When InSeI (I41/a) is measured, the volume is 36.45 Å³/atom (diffraction). DFT (LDA) predicts that InSeI in C2/m has a volume per atom of 32 Å³/atom.
r²SCAN+D3(BJ) predicts that ordered Sc0.5In0.5N in P4/nmm has a volume per atom of 12 Å³/atom.
MACE-MPA-0 (machine-learned potential) predicts that ordered ScP0.25Sb0.75 in Cmmm has a volume per atom of 24 Å³/atom.
hybrid DFT (HSE06) predicts that BaSrZrPdO6 in F-43m has a volume per atom of 13 Å³/atom.
DFT (r2SCAN) predicts that Zn2Ru4TiGe in P4/mmm has a volume per atom of 14 Å³/atom.
vdW-DF2 predicts that TaV2TiSi4 in Pmm2 has a volume per atom of 15 Å³/atom.
DFT (PBEsol) gives Cd5S2Se3 in Imm2 a volume per atom of 27 Å³/atom.
AM05 predicts that AlCd2CuS4 in I-4 has a volume per atom of 21 Å³/atom.
PET-MAD-S 1.6 (machine-learned potential) gives ScBaSe2F in P4/mmm a volume per atom of 24 Å³/atom.
DFT (PBEsol) predicts that CuPt-ordered Ga0.5Al0.5As in R3m has a volume per atom of 23 Å³/atom.
DFT (r2SCAN) predicts that Zn7MgSSe7 in P3m1 has a volume per atom of 23 Å³/atom.
Measurements on CuLaSe2 (P21/c) find a volume of 23.06 Å³/atom (diffraction). DFT (PBEsol) predicts that CuLaSe2 in Pmma has a volume per atom of 26 Å³/atom.
PET-OMAD-S (machine-learned potential) gives HgAgCuSiTe4 in I-4 a volume per atom of 29 Å³/atom.
DFT (PBEsol) predicts that BeCd2O3 in Imm2 has a volume per atom of 12 Å³/atom.
r²SCAN+D3(BJ)-ATM gives Cd4Ca4SiGe3 in I4mm a volume per atom of 23 Å³/atom.
DFT (PBEsol) gives Al3PdMg3Ge2 in P-62m a volume per atom of 17 Å³/atom.